Calculated properties

tetragonal Pd2Si (space group I4/mmm, tetragonal) by DFT-r2SCAN => ρ_calc 9.492 g/cm^3, mean distance to the closest neighbouring atom 2.503 angstrom, lattice parameter along the a axis 2.951 angstrom, cell length c 9.678 angstrom, Pd-site bond length averaged over the 12 nearest neighbours 2.783 angstrom [observed: Pd2Si (hexagonal): density = 9.462 g/cm³ (large cell with 96 formula units, X-ray density)]
MgZr2Au3 (space group P4/mmm) by DFT-PBEsol => calculated electronic band gap 0.00 eV
tetragonal LaC2 (space group I4/mmm, tetragonal) by DFT-HSE06 => calculated electronic band gap 0.00 eV [observed: band gap = 0 eV (a metal, no gap)]
tetragonal MgAl2Se4 (space group P-42m, tetragonal) by DFT-HSE06 => calculated electronic band gap 3.09 eV
tetragonal K2SrIn (space group P4/mmm, tetragonal) by PET-OMat-S (machine-learned potential) => min. optical phonon freq. at Γ (imag. as negative) 37.00 cm^-1
orthorhombic ordered Ga0.75Al0.25P0.5As0.5 (space group Pmm2, orthorhombic) by evGW@r²SCAN => calculated electronic band gap 2.05 eV
cubic Cs3TeO4F (space group P-43m, cubic), biaxially strained by -1.5% in the (111) plane by rMS-RPBEl => strain energy 1.554 meV/atom, direction-averaged in-plane stress σ_ip (positive for tension) -0.460 GPa
trigonal TaMoInC (space group P-3m1, trigonal) by MACE-MPA-0 (machine-learned potential) => volume 15.3 Å3/atom
triclinic ZnIn3PTe2Se2 (space group P1, triclinic) by WC (remark: doubtful: it includes the strain energy of another functional's geometry) => formation energy -0.38 eV atom⁻¹
tetragonal TaPd6Sb (space group P4/mmm, tetragonal) by DFT-PBEsol => density of states within about 0.2 eV of the Fermi energy 0.508 states/eV per atom, shear modulus (VRH average) 73.13 GPa, Hill-averaged Young's modulus 195.3 GPa, elastic stiffness coefficient c11 279.3 GPa, elastic stiffness coefficient c12 135.8 GPa, elastic stiffness coefficient c13 166.4 GPa
trigonal SrSn2 (space group P-3m1, trigonal) by vdW-DF2 => density of states within about 0.2 eV of the Fermi energy 0.093 states/eV per atom, shear modulus (VRH average) 16.19 GPa, Hill-averaged Young's modulus 41.27 GPa, elastic stiffness coefficient c11 58.46 GPa, elastic stiffness coefficient c12 22.24 GPa, elastic stiffness coefficient c13 19.71 GPa
orthorhombic La2PtAuZn4 (space group Amm2, orthorhombic) by DFT-r2SCAN => intrinsic resistivity at 300 K 48.0 micro-ohm cm